Calculated properties

| formula | symmetry | case | method | remark | result | experiment |
|---|---|---|---|---|---|---|
| TlBiTe2 | R-3m | - | r2SCAN+rVV10 | - | atomic volume 34.7 Å³/atom | - |
| NaI | Fm-3m | - | RPBE | without LO-TO splitting | top zone-centre optical mode 85 cm⁻¹ | NaI (Fm-3m): highest zone-centre phonon = 115 cm⁻¹ (film, far-infrared transmission) |
| ferrous bromide (FeBr2) | P-3m1 | - | HSE06+D3 | D3 may have made this false | formation energy per atom -1.05 eV atom⁻¹ | formation enthalpy = -250 kJ/mol (298 K) |
| cuprostibite (dicopper antimonide) | - | - | HSE06+D3 | - | formation energy per atom -0.07 eV atom⁻¹ | formation enthalpy = -12 kJ/mol, or -0.04 eV/atom (thermochemical compilation) |
| alpha-KLuW | - | - | RPBE | without LO-TO splitting | top zone-centre optical mode 902 cm⁻¹ | - |
| trirutile cobalt tantalate | - | - | revPBE+D3 | D3 may have made this false; of the electrons alone, at long wavelengths | RI 2.56; optical birefringence 0.0774 | - |
| yttrium gallium garnet (Y3Ga5O12) | Ia-3d | - | PBEsol, at 300 K with vibrations, on the crystal relaxed again in that | - | atomic volume 11.7 Å³/atom | volume = 11.55 Å³/atom (diffraction) |
| chalcopyrite lithium indium telluride | - | - | vdW-DF3-opt2 | - | unit cell dimension a 6.467 Å; lattice constant c 12.698 Å | a = 6.419, c = 12.486 Å (tetragonal) |
| antifluorite magnesium silicide | - | - | r2SCAN+D4 | - | zone-center TO phonon frequency 289 cm⁻¹ | zone-centre TO phonon = 278 cm⁻¹ (infrared absorption maximum) |
| AsSeI | P21/c | - | RPBE | it relaxed far from the starting structure | atomic volume 56.8 Å³/atom | volume = 30.09 Å³/atom (diffraction) |
| calcite-type gallium borate | - | using the r²SCAN-relaxed structure | G0W0 from r2SCAN | - | computed band gap 7.27 eV | - |
| CsCl-type YAu | - | - | PET-OMat (a learned potential that was trained on PBE), at its own relaxed structure and not DFT's | - | atomic volume 23.4 Å³/atom | volume = 22.54 Å³/atom (diffraction) |